Computed values

Task: estimate the DD-r²SCANH result for B substituting for Al (site 6 of 6) in Al6PAsSb4 [P1] (1 in 24).
Answer: computed widest gap near the Fermi level 1.498 eV and computed gap between filled and empty levels 1.498 eV

Q: What does hybrid DFT (HSE06) give for magnesium on the copper site in orthorhombic CaYCuTe$_{3}$ [Cmcm] (sublattice concentration 1/6)?
A: The computed widest gap near the Fermi level is 1.182 eV and the computed gap between filled and empty levels is 0.000 eV.

Task: estimate the HSE06@PBE result for Se substituting for Br in matlockite-type BaFBr [P4/nmm] (1 in 8).
Answer: computed widest gap near the Fermi level 3.497 eV, computed gap between filled and empty levels 1.498 eV, net spin moment of the cell 1 μB and largest spin moment on one atom 0.344 μB
When undoped BaFBr (P4/nmm) is measured, the band gap is 8.3 eV (excitation spectrum threshold).

Task: estimate the DFT (LDA) result for silicon on the phosphorus site in orthorhombic Ga$_{6}$N$_{3}$P$_{2}$As [C222] (sublattice concentration 1/4).
Answer: computed widest gap near the Fermi level 0.215 eV and computed gap between filled and empty levels 0.000 eV

Q: What does DFT (LDA) give for a neutral germanium-site vacancy in rhombohedral MgY$_{2}$GeO$_{6}$ [R-3] (40-atom host supercell)?
A: The computed widest gap near the Fermi level is 4.321 eV and the computed gap between filled and empty levels is 0.000 eV.

Q: What does hybrid DFT (HSE06) give for a neutral phosphorus antisite on the arsenic site (site 4 of 5) in triclinic In$_{4}$Al$_{3}$P$_{2}$As$_{5}$ [P1] (28-atom host supercell)?
A: The computed widest gap near the Fermi level is 1.531 eV and the computed gap between filled and empty levels is 1.531 eV.

Task: estimate the hybrid DFT (HSE06) result for chlorine on the oxygen site (next to 1 Ge and 1 Si) in monoclinic GeSiN$_{2}$O [Pc] (sublattice concentration 1/8).
Answer: computed widest gap near the Fermi level 2.087 eV, computed gap between filled and empty levels 1.740 eV, net spin moment of the cell 1 μB and largest spin moment on one atom 0.184 μB

Task: estimate the SCAN+rVV10 result for Se substituting for Br in Y2O2BrI [P4mm] (1 in 4).
Answer: computed widest gap near the Fermi level 3.155 eV and computed gap between filled and empty levels 0.483 eV

Q: What does HSE03 give for a neutral oxygen-site vacancy (next to 1 Cd, 1 Sn and 2 Zn) in rhombohedral CdZn$_{3}$Sn$_{2}$O$_{8}$ [R-3m] (28-atom host supercell)?
A: The computed widest gap near the Fermi level is 1.317 eV and the computed gap between filled and empty levels is 1.317 eV.

Task: estimate the DFT (r2SCAN) result for a neutral zinc-site vacancy (site 1 of 4) in trigonal Mg$_{4}$Zn$_{4}$S$_{5}$Se$_{3}$ [P3m1] (48-atom host supercell).
Answer: computed widest gap near the Fermi level 2.026 eV and computed gap between filled and empty levels 0.023 eV

Q: What does B3LYP give for a neutral iodine interstitial in rhombohedral Ra$_{2}$AsI [R-3m] (28-atom host supercell) (remark: doubtful)?
A: The computed widest gap near the Fermi level is 1.281 eV.

Task: estimate the hybrid DFT (HSE06) result for antimony on the phosphorus site (next to 3 B) in rhombohedral Al$_{2}$B$_{3}$P$_{4}$As [R3m] (sublattice concentration 1/16).
Answer: computed widest gap near the Fermi level 1.211 eV and computed gap between filled and empty levels 1.211 eV